Simulation summary

PBEsol predicts that NaO [Cmce, orthorhombic] has a unit-cell parameter a of 6.005 angstrom, a cell length b of 6.148 angstrom, a c-axis lattice parameter of 5.594 angstrom, a ρ_calc of 2.508 g cm⁻³ and a ⟨dNN⟩ of 1.924 angstrom. Experimentally, NaO (hexagonal, P-62m) has a density of 2.6 g/cm³.
PET-OMAD-S+D3(BJ) (machine-learned potential) gives KNaCu2Se2 [P-3m1, trigonal] (-1% biaxial strain in the (0001) plane) an elastic strain energy of 2.176 meV per atom and an average in-plane stress (tensile positive) of -1.783 GPa.
PBEsol gives BaEu4Li [P4/mmm, tetragonal] (remark: without LO-TO splitting) a highest optical phonon frequency at Γ of 254 1/cm.
r2SCAN predicts that Ti3Rh5 [P4/mmm, tetragonal] has an average volume per atom of 14.6 Å³/atom. In experiments on Ti3Rh5 (Pbam), the volume is 14.24 Å³/atom (diffraction).
HSE06 gives SrAlO3 [Pm-3m, cubic] a density of states within about 0.2 eV of the Fermi energy of 0.448 states/eV per atom.
HSE06+BSE predicts that Ba3Sb2O8 [R-3m, rhombohedral] has a lowest direct exciton binding energy of 0.685 eV and a 589 nm refractive index with excitonic contributions included of 1.966.
revTPSS predicts that Mg2ZnN2 [I4/mmm] has a computed minimum direct energy gap of 0.468 eV.
r2SCAN predicts that Zn2HgAsI3 [Pm] (+2.4% biaxial strain in the (010) plane) (remark: without LO-TO splitting) has a highest optical phonon frequency at Γ of 251 1/cm.